Calculated properties

| compound | symmetry | case | functional | remark | result | expt. |
|---|---|---|---|---|---|---|
| Nb₃Ni₁₂Ti | #25 | - | DFT-PBE | - | maximum atom-resolved spin moment 0.000 μB | - |
| wurtzite SiGe | P63mc | +3% biaxial strain in the (0001) plane | rSCAN | - | E_strain 24.41 meV/atom; average of the two in-plane principal stresses (tension taken as positive) 5.771 GPa | - |
| yttrium tantalate | #4 | - | DFT-PBEsol | - | mean atomic volume 11.7 A^3/atom | YTaO4 (P2/c): volume = 12.22 Å³/atom (diffraction) |
| CN₅Nb₃Ta₃ | #8 | (001) in-plane biaxial strain of +0.8% | DFT-PBE | - | density of electronic states g(E) within roughly 0.4 eV on either side of the Fermi level 0.275 states/eV per atom | - |
| Co | Fm-3m | - | DFT-PBEsol | - | compression modulus 237 GPa | bulk modulus = 187 GPa (fcc) |
| ordered W₀.₇₅Mo₀.₂₅S₂ | #44 | (010) in-plane biaxial strain of -1.6% | GFN1-xTB (tight binding) | doubtful | effective mass of electrons 1.09 mₑ | - |
| ordered W₀.₅Mo₀.₅Se₂ | #187 | (0001) in-plane biaxial strain of -3.6% | DFT (LDA) | - | calculated band-gap energy 0.77 eV | W0.5Mo0.5Se2 (monolayer, P63/mmc): optical gap = 1.65 eV (monolayer, 12 K, photoluminescence) |
| GeSi₂Sn₃ | #156 | - | DFT-PBE | - | mean atomic volume 28.5 A^3/atom | - |
| CdNb | #51 | (001) in-plane biaxial strain of +1% | DFT-r2SCAN | - | largest Cd–ligand distance in the first coordination shell 3.144 angstrom; strain perpendicular to the (001) plane -0.781 % | - |
| layered perovskite MoO₄Sr₂ | - | +1.2% strain applied along the [110] axis | DFT-PBEsol | - | lattice parameter along the a axis 3.887 angstrom; c-axis length 12.78 angstrom; calculated density 5.767 g/cm3; ⟨dNN⟩ 2.116 angstrom; minimum first-shell distance around Mo 1.944 angstrom; largest Mo–ligand distance in the first coordination shell 2.092 angstrom | unstrained MoO4Sr2 (K2MgF4 type, I4/mmm): a = 3.92, c = 12.84 Å |
| indium monotelluride | #225 | - | PBE+D3 | - | mean atomic volume 30.5 A^3/atom | volume = 29.22 Å³/atom (diffraction) |
| Li3VP2O8 | C2/m | - | PBE+U | - | lattice parameter along the a axis 8.204 angstrom; b 5.478 angstrom; c-axis length 6.243 angstrom; angle β between the conventional lattice vectors a and c 90.30 degrees | - |